Calculated properties

When ZrGeTe4 (Cmc21) is measured, the band gap is 0.5 eV (photoresponse onset).
Task: estimate the DFT-HSE06 result for ZrGeTe4 (Cmc21).
Answer: calculated max. energy gap near E$_{F}$ 1.005 eV and calculated E$_{LUMO}$ − E$_{HOMO}$ 1.005 eV

Experiment gives In0.5Ga0.5P (phase not stated) a band gap of 1.8 eV.
Task: estimate the MS2 result for CuAu-type In$_{0.5}$Ga$_{0.5}$P.
Answer: calculated max. energy gap near E$_{F}$ 1.245 eV and calculated E$_{LUMO}$ − E$_{HOMO}$ 1.245 eV

As measured, Ba2CaO6W (I4/m) has an optical gap of 3.6 eV (at room temperature, from the onset of optical absorption).
Task: estimate the DFT-HSE06 result for tetragonal Ba$_{2}$CaO$_{6}$W (I4/m, no. 87).
Answer: calculated max. energy gap near E$_{F}$ 4.349 eV and calculated E$_{LUMO}$ − E$_{HOMO}$ 4.349 eV

Q: What does DFT-PBE give for LiH2N (C2)?
A: The calculated max. energy gap near E$_{F}$ is 3.249 eV and the calculated E$_{LUMO}$ − E$_{HOMO}$ is 3.249 eV.